Computed values

cubic KOsO₃ (Pm-3m) / r2SCAN meta-GGA / lattice constant a: 3.882 Å / density: 7.870 g/cm³ / mean distance to the nearest neighbour: 2.102 Å [expt.: a = 3.896 Å (300 K, synchrotron single-crystal X-ray diffraction)]
orthorhombic YPdGeSi (Cmcm), +1.5% biaxial strain in the (010) plane / r2SCAN meta-GGA / lattice constant a: 4.158 Å / lattice constant b: 17.02 Å / lattice constant c: 4.269 Å / density: 6.510 g/cm³ / mean distance to the nearest neighbour: 2.610 Å / shortest distance from Si to its first shell of neighbours: 2.413 Å
W2Si (P-31m), +1% biaxial strain in the (0001) plane / r2SCAN meta-GGA / lattice constant a: 5.899 Å / lattice constant c: 5.327 Å / density: 12.28 g/cm³ / mean distance to the nearest neighbour: 2.437 Å / shortest distance from W to its first shell of neighbours: 2.417 Å / longest distance from W to its first shell of neighbours: 2.487 Å
monoclinic C₂I₄O₂Pt₂ (C2/c), at 4 GPa / HSE06+D3 / lattice constant a: 9.871 Å / lattice constant b: 8.525 Å / lattice constant c: 12.01 Å / density: 6.671 g/cm³ / mean distance to the nearest neighbour: 1.864 Å / shortest distance from C to its first shell of neighbours: 1.137 Å